First-principles data

| Compound | Symmetry | Case | experimental value | Functional | Ionization potential [eV] |
|---|---|---|---|---|---|
| Rh2O3(II)-type ferric oxide | - | (1 0 0) surface | Fe2O3 (hematite (alpha, corundum type), R-3c): ionisation energy = 6.6 eV (film, photoelectron spectroscopy) | r2SCAN+U | 5.84 |
| GaTi2SbO8 | P2/c, #13 | (2 1 1) surface | - | r2SCAN meta-GGA | 7.33 |
| calcium manganite | Cmcm, #63 | (1 3 0) surface | - | r2SCAN meta-GGA | 4.40 |
| BeH(BH4) | I-4, #82 | (1 1 0) surface | - | r2SCAN meta-GGA | 7.90 |